Calculated properties

## In2PBi (R3m)
HSE06 results
calculated band gap: 0.00 eV

## NaAg3HfSe4 (P-43m)
HSE06 results
calculated smallest direct gap: 2.673 eV

## TiTa3Nb2N6 (R32)
PET-OMat-S (machine-learned potential) results
volume: 10.6 Å³/atom

## Ta2NbAsB2 (Amm2), keeping the Ta2NbAsP2 lattice
HSE06 results
remark: without LO-TO splitting
top optical phonon: 444 cm-1

## AcAg2BS4 (I222), uniaxially strained by -1.2% along [100]
r2SCAN results
lattice constant a: 6.505 Å
lattice constant b: 6.616 Å
lattice constant c: 7.471 Å
density: 6.010 g/cm³
mean distance to the nearest neighbour: 2.233 Å
shortest distance from Ag to its first shell of neighbours: 2.536 Å

## Li2CuNi5 (I4/mmm)
r2SCAN results
volume: 10.7 Å³/atom

## BaSr2As2 (P-3m1)
r2SCAN results
energy of formation: -1.36 eV/atom

## Ta2Al3 (C2/m), on the lattice of V2Al3
MS-PBEl results
density of states within about 0.2 eV of the Fermi level: 0.411 states/eV per atom

## SrInCuS3 (Cmcm)
HSE06 results
calculated band gap: 1.61 eV

## In4BiSb3 (I4mm), at 1.5 GPa
r²SCAN-L results
volume: 28.9 Å³/atom

## HfAuCu4 (F-43m), external pressure of 8 GPa
HSE06 results
lowest optical phonon at the zone centre (negative if imaginary): 111.3 cm⁻¹

## LiBaGaBi2 (I-4m2)
mTASK results
density of states within about 0.2 eV of the Fermi level: 0.020 states/eV per atom

## MgCd2Hg3Te6 (P3m1)
r²SCAN+rVV10+SOC results
energy of formation: -0.42 eV/atom

## CdAlSiN3 (P21), (100)-plane biaxial strain: +1.5%
SevenNet-0 (machine-learned potential) results
lowest optical phonon at the zone centre (negative if imaginary): 103.1 cm⁻¹

## Fr2AgAsCl6 (Fm-3m)
r2SCAN results
energy of formation: -1.40 eV/atom

## ZnCd3Se4 (Amm2)
Stillinger-Weber (force field) results
volume: 28.9 Å³/atom

## Ag2HgSiTe4 (I-42m)
PBEsol results
bulk modulus: 48 GPa

## Ca2Ag3 (P-3m1)
WC results
energy of formation: -0.13 eV/atom

## In2Al2AsSb3 (R3m)
r2SCAN results
lattice constant a: 4.422 Å
lattice constant c: 43.26 Å
density: 4.922 g/cm³
mean distance to the nearest neighbour: 2.636 Å

## LiCdCl3 (Pm-3m)
LAK results
volume: 28.3 Å³/atom

## L12 Mn3Ge, uniaxially strained by +2.4% along [001]
PBEsol results
density of states within about 0.2 eV of the Fermi level: 1.115 states/eV per atom
mean Fermi velocity: 1.897 10⁵ m/s
spin polarisation near the Fermi level: 59.64 %
largest spin moment on one atom: 1.716 μB
energy relative to the unstrained cell: 1.683 meV/atom
uniaxial stress, positive in tension: 2.218 GPa
expt.: unstrained Mn3Ge (Pm-3m): ordered moment = 0.87 μB (powder, for Mn, saturation magnetisation per Mn)

## NbVBr6 (I4/mmm)
HSE06 results
volume: 35.3 Å³/atom

## TaCu (P-6m2)
RPA@r²SCAN results
energy of formation: 0.27 eV/atom

## TiMo (Cmm2)
PBEsol results
density of states within about 0.2 eV of the Fermi level: 1.293 states/eV per atom
Drude plasma energy (mean over directions): 4.936 eV
resistivity times mean free path, ρλ (mean over directions): 7.960 10⁻¹⁶ Ω m²

## Na2In2S3Se (C2)
r2SCAN results
hole mass (harmonic mean over directions): 0.685 m_e

## MgCd3S2Se2 (R3m), external pressure of 1.5 GPa
PBEsol results
volume: 25.2 Å³/atom

## Zr2CuPdAl2 (C2/m)
PBEsol+SOC results
remark: doubtful: a missing or small moment may come from starting with too little spin, or none
density of states within about 0.4 eV of the Fermi level: 0.997 states/eV per atom
largest spin moment on one atom: 0.000 μB

## BeAg2SiS4 (I-4)
HSE06 results
mean electron mass: 0.26 m_e

## Ti2WNi (Fm-3m), uniaxially strained by +1.5% along [001]
HSE06 results
volume: 14.6 Å³/atom

## CdZn3S3Te (P3m1), -1.5% uniaxial strain along [1-100]
r2SCAN results
lowest optical phonon at the zone centre (negative if imaginary): 38.84 cm⁻¹

## Ni2Al (Fd-3m), keeping the Ni2In lattice
TPSS results
net moment: 0.00 μB/atom

## Mg4SeTe3 (Pmn21)
PBEsol results
volume: 31.4 Å³/atom